Simulation summary

crystal & space group & case & lab value & functional & net magnetization [μB/atom] \\
\hline
L10 PtMn & - & +0.75% uniaxial strain parallel to [100] & - & HISS & 0.00 \\
RuCoPbO6 & P312 & -0.75% uniaxial strain along [0001] & - & r2SCAN & 0.13 \\
CrSn$_{2}$O$_{6}$ & P4$_{2}$/mnm & -2.4% uniaxial strain parallel to [110] & - & r2SCAN & 0.22 \\
murdochite-type Mg$_{6}$MnO$_{8}$ & - & -0.5% uniaxial strain parallel to [001] & - & PBE0-1/3 & 0.20 \\
FeV2InN & P4/mmm & - & - & PBEsol & 0.35 \\
MnCo$_{4}$Pd & P3m1 & - & - & SCAN+rVV10 & 1.80 \\
MnAg$_{2}$Sn & Fm$\bar{3}$m & keeping the MnPd$_{2}$Sn lattice & - & AM05 & 1.00 \\
MnB$_{4}$ & Pnnm & - & - & r2SCAN & 0.13 \\
CuAgIrBr$_{6}$ & R3 & +2.4% biaxial strain in (0001), no Poisson relaxation & - & r2SCAN+D3(BJ) & 0.11 \\
C12H14MnN4O14 & P-1 & at 0.5 GPa & - & r2SCAN+rVV10 & 0.11 \\
Mn2CoGe & P4/mmm & +1.5% biaxial strain in the (001) plane & unstrained Mn2CoGe (F-43m): saturation moment per atom 0.7475 μB (polycrystal, 5 K, SQUID) & rVV10 & 1.33 \\
MnRhNiAl & Pmmm & keeping the MnRhNiGa lattice & - & LDA & 1.07 \\